Simulation summary

Task: estimate the GGA-PBEsol result for In2SeS [R3m].
Answer: mass per unit volume 5.927 g/cm³, average distance from each atom to its closest neighbor 2.788 angstrom, unit-cell parameter a 3.902 angstrom, length of lattice vector c 21.72 angstrom and average In-site bond length (6 nearest neighbors) 2.899 angstrom

Task: estimate the GGA-PBEsol result for Nb<sub>4</sub>N<sub>2</sub>PAs [P-6m2].
Answer: mass per unit volume 7.787 g/cm³, average distance from each atom to its closest neighbor 2.284 angstrom, unit-cell parameter a 3.262 angstrom, length of lattice vector c 11.70 angstrom and average Nb-site bond length (3 nearest neighbors) 2.181 angstrom

Task: estimate the HSE06 result for monoclinic Al2As2GaInSb2 [Cm].
Answer: mass per unit volume 4.797 g/cm³, average distance from each atom to its closest neighbor 2.539 angstrom, unit-cell parameter a 14.13 angstrom, b 4.265 angstrom, length of lattice vector c 7.366 angstrom and lattice parameter β (conventional cell) 99.81 degrees

Q: What does HSE06+D3 give for TiS3 [P21/m]?
A: The mass per unit volume is 3.241 g/cm³, the average distance from each atom to its closest neighbor is 2.226 angstrom, the unit-cell parameter a is 4.945 angstrom, the b is 3.378 angstrom, the length of lattice vector c is 8.900 angstrom and the lattice parameter β (conventional cell) is 96.83 degrees.
As measured, it has a density of 3.22 g/cm³ (pycnometry) and a = 4.948, b = 3.379, c = 8.748 Å (single crystal, single-crystal X-ray diffraction, on the paper's own axes).

Task: estimate the r²SCAN result for Hf<sub>2</sub>SnC [R3m].
Answer: mass per unit volume 11.67 g/cm³, average distance from each atom to its closest neighbor 2.472 angstrom, unit-cell parameter a 3.317 angstrom, length of lattice vector c 21.85 angstrom and average Sn-site bond length (13 nearest neighbors) 3.235 angstrom
When Hf2SnC (P63/mmc) is measured, the density is 11.8 g/cm³ (theoretical density from lattice parameters).

Task: estimate the r²SCAN result for Cs2SrRuO6 [Fm-3m].
Answer: mass per unit volume 5.462 g/cm³, average distance from each atom to its closest neighbor 2.174 angstrom, unit-cell parameter a 8.748 angstrom and average Ru-site bond length (6 nearest neighbors) 1.858 angstrom

Task: estimate the r²SCAN result for SiS2 [I4/mcm].
Answer: mass per unit volume 2.802 g/cm³, average distance from each atom to its closest neighbor 2.318 angstrom, unit-cell parameter a 5.751 angstrom, length of lattice vector c 6.609 angstrom and average Si-site bond length (8 nearest neighbors) 2.803 angstrom
In the lab, SiS2 (orthorhombic, Ibam) shows a density of 2.02 g/cm³.

Task: estimate the r²SCAN result for Hf<sub>4</sub>GaGeC<sub>2</sub> [P-6m2].
Answer: mass per unit volume 11.41 g/cm³, average distance from each atom to its closest neighbor 2.424 angstrom, unit-cell parameter a 3.289 angstrom, length of lattice vector c 13.67 angstrom and average Hf-site bond length (3 nearest neighbors) 2.271 angstrom